{"formula": "CsCl-type TiCo", "measured": "formation enthalpy -82.6 kJ/mol (298 K, direct synthesis calorimetry)", "xc": "PBE", "formation energy [eV/atom]": -0.40}